DFT results

crystal & space group & system & method & remark & computed band gap [eV] & measured \\
\hline
ZrSnSSe3 & P3m1 & +2% biaxial strain in the (0001) plane, other dimensions held & GGA-PBE & - & 0.45 & - \\
CoPdGeSi & Pmm2 & - & GGA-PBE & - & 0.00 & - \\
paraelectric LiNbO$_3$ & R$\bar{3}$c & - & HSE03 & - & 3.55 & LiNbO3 (phase not stated): band gap = 4.19 eV (6 K, indirect, optical absorption) \\
CuPt-ordered InGaP2 & R3m & +1.5% biaxial strain in the (0001) plane & GW (G0W0 from PBE) & - & 1.04 & unstrained InGaP2 (R3m): band gap = 1.8 eV (spontaneously ordered sample, approximate value) \\
trigonal Te & - & -1.5% uniaxial strain along [11-20] & PBE+D3(BJ) & - & 0.00 & unstrained Te (P3121): band gap = 0.33 eV \\
YAlS3 & P63/mmc & at 2.5 GPa & SCAN & - & 1.61 & - \\
GeSi4C5 & P3m1 & -0.5% biaxial strain in the (0001) plane & PBE+D3 & - & 1.42 & - \\
Ti$_2$HgN$_2$ & P4mm & - & r²SCAN & - & 0.00 & - \\
Na$_3$BrI$_2$ & P4/mmm & - & HSE06@PBE & - & 2.97 & - \\
WCoGe2Si2 & P4/mmm & on the lattice of WMoGe2Si2 & r²SCAN & - & 0.00 & - \\
orthorhombic Cd$_2$SnO$_4$ & - & - & LDA & - & 0.26 & - \\
ScCu2InO4 & P-3m1 & +1% uniaxial strain along [1-100] & HSE06 & - & 1.94 & - \\
Cd2Zn2S3Se & P3m1 & - & PBE0@PBE & - & 2.95 & - \\
LaLuSe$_3$ & C2/m & - & HSE06@PBE & - & 1.77 & - \\
Ta2ZnSn & Pmmm & -0.8% biaxial strain in the (001) plane & LDA & - & 0.00 & - \\
SrCaTa$_2$O$_6$ & Imm2 & -3.6% biaxial strain in the (001) plane & LDA & - & 0.00 & - \\
GeBi$_3$SbTe$_7$ & P3m1 & - & HSE03 & doubtful: the step to a band edge, which was taken from another method's bands, may not hold here & 0.51 & - \\
Na$_4$ZrCO$_6$ & C2 & +3% biaxial strain in the (010) plane & PBE0@PBE & - & 5.63 & - \\
CuPt-ordered GaAlAs$_2$ & R3m & -1.5% uniaxial strain along [0001] & PBEsol0 & doubtful: the k-mesh, or the interpolation on it, may be too coarse & 2.13 & - \\
c-HfO$_2$ & - & at 3 GPa & HSE06@PBE & - & 5.63 & HfO2 (monoclinic, P21/c) at ambient pressure: band gap = 5.7 eV \\
LaLu$_2$ScO$_6$ & P3m1 & - & WC & - & 3.52 & - \\
ScInN2 & Pm & +3% uniaxial strain along [100] & SCAN & - & 1.86 & - \\
TaVN$_2$ & P$\bar{6}$m2 & - & GGA-PBEsol & - & 0.00 & - \\
Hg$_2$O & Pn$\bar{3}$m & - & PBE+D3(BJ) & - & 0.00 & - \\
WMo$_3$Se$_8$ & Pmm2 & - & HSE06 & - & 1.40 & - \\
ZnCdSn$_2$O$_6$ & R3 & - & PBE0@PBE & - & 3.60 & - \\
calcite-type GaBO$_3$ & - & - & HSEsol & - & 6.14 & - \\
19H-SiC & P3m1 & - & r2SCAN+rVV10 & - & 2.32 & SiC (hexagonal, P63mc): band gap = 3.0 eV (293 K) \\
CdHg$_2$Zn$_3$O$_6$ & Cm & +3% biaxial strain in the (100) plane, other dimensions held & GGA-PBEsol & - & 0.00 & - \\
CsRbTeI6 & F-43m & +1.5% uniaxial strain along [001] & HSE06 & - & 1.78 & - \\
CdI2-type HfS$_2$ & - & -1% uniaxial strain along [1-100] & HSE06@PBE & - & 1.68 & unstrained HfS2 (P-3m1): band gap = 1.7 eV \\
Ge2HfSnO6 & P4/mmm & - & GGA-PBE & - & 1.42 & - \\